| Crystal | Space group | System | Functional | Calculated smallest direct gap [eV] | measured |
|---|---|---|---|---|---|
| monoclinic Hg₃Cd₂ZnS₃Te₃ | Cm | (001) plane strained biaxially by +1%, remaining dimensions unchanged | PBE0 | 0.807 | - |
| cubic sodium hexafluoroarsenate(V) | Fm-3m | at the lattice parameters of NaSbF₆ | r²SCANh | 6.882 | - |
| orthorhombic CdSSe₄ | Pmn2₁ | under uniaxial strain of +1.6% in the [100] direction, other dimensions fixed | HSE06@PBE | 1.326 | - |
| trigonal AuAg₂Cl₃ | P-3m1 | at the lattice parameters of Ag₂AuBr₃ | HSE03 | 1.441 | - |
| wurtzite ZnO | P63mc | -1.5% biaxial strain in the (0001) plane | B3LYP | 2.886 | unstrained ZnO (P63mc): band gap 3.37 eV (300 K) |
| CsCl-type rubidium bromide | Pm-3m | - | GGA-PBE | 4.071 | RbBr (NaCl structure, Fm-3m): band gap 7.51 eV |
| monoclinic Ga₄AlYN₆ | Cm | - | GW (G₀W₀@PBEsol) | 3.149 | - |
| PbO2 | - | sheet | HSE06@PBE | 2.488 | - |
| tetragonal InBa₂PO₆ | P4/mmm | - | WC | 0.884 | - |
| wurtzite CuCl | P63mc | +3% biaxial strain in the (0001) plane, other dimensions held | GFN1-xTB (tight binding) | 1.756 | unstrained CuCl (F-43m): band gap 3.35 eV |
| beta-copper tetraiodomercurate | - | ε_[110] = -1.2%, uniaxial | DFT-LDA | 0.248 | Cu2HgI4 (I-42m): band gap 1.96 eV (film, optical measurement) |
| B4N3P | P-6m2 | - | HSE | 0.380 | - |